Simulation summary

fluorite-type purple gold by GGA-PBEsol -> density of states within about 0.4 eV of the Fermi energy 0.298 states/eV per atom
Nb2Zn3Ga (R-3m), Sc_Nb defect, 1 in 8 by rVV10 -> density of states within about 0.4 eV of the Fermi energy 0.532 states/eV per atom
monoclinic strontium cobalt tungstate by GGA-PBEsol -> density of states within about 0.4 eV of the Fermi energy 0.339 states/eV per atom, DOS spin polarization near EF -87.14 %, highest spin magnetic moment among all atomic sites 2.562 Bohr magnetons [measured: ordered moment 2.35 μB (powder, for Co, 4 K, neutron diffraction)]
YbMgGe (Pnma) by AM05 -> density of states within about 0.4 eV of the Fermi energy 0.172 states/eV per atom
Pt5Cu6Zn (Immm) by vdW-DF-C09 (remark: doubtful: the average over energy may be far from the value at the Fermi level itself, and can even change the other way) -> density of states within about 0.4 eV of the Fermi energy 0.621 states/eV per atom
Ta2WAl (P4/mmm), neutral Ta-on-W antisite, 32-atom cell by HSE12s -> density of states within about 0.4 eV of the Fermi energy 0.447 states/eV per atom
V12Pt3As (Pmmm), neutral Pt_V defect (site 2 of 5), 32-atom cell by HSE (remark: doubtful: the average over energy may be far from the value at the Fermi level itself, and can even change the other way) -> density of states within about 0.4 eV of the Fermi energy 0.604 states/eV per atom
TiNbGaAl (Pmmm), Sn_Al defect, 1 in 8 by HSE -> density of states within about 0.4 eV of the Fermi energy 0.411 states/eV per atom
Sr2Pt4Ga3Sb (P-4m2), neutral Pt vacancy (site 1 of 3), 30-atom cell by HSE12s -> density of states within about 0.4 eV of the Fermi energy 0.316 states/eV per atom
CoNi3 (C2/m) by DFT-LDA -> density of states within about 0.4 eV of the Fermi energy 1.391 states/eV per atom, DOS spin polarization near EF -55.44 %, highest spin magnetic moment among all atomic sites 1.620 Bohr magnetons [measured: CoNi3 (alloy, Fm-3m): ordered moment 1.9 μB (for Co, neutron diffuse scattering)]
Au3Ag7Zn (P3), neutral Zn-on-Ag antisite (next to 9 Ag and 3 Au), 33-atom cell by HSE (remark: doubtful) -> density of states within about 0.4 eV of the Fermi energy 0.217 states/eV per atom
WTi2SnS8 (C2/m) by HSE -> density of states within about 0.4 eV of the Fermi energy 0.267 states/eV per atom
Ti4CoCu3 (P4mm) by r²SCAN+SOC -> density of states within about 0.4 eV of the Fermi energy 0.854 states/eV per atom
cadmium selenide (Fm-3m) by OFR2 -> density of states within about 0.4 eV of the Fermi energy 0.321 states/eV per atom
SRO (C2221) by HSE (remark: doubtful: the cells may differ in a second way, such as a distortion that only some of them made, so their differences needn't come from the stated change) -> density of states within about 0.4 eV of the Fermi energy 0.203 states/eV per atom
Cr2B (I4/mcm), Cu substituting for Cr, 1 in 16 by r²SCAN -> density of states within about 0.4 eV of the Fermi energy 0.708 states/eV per atom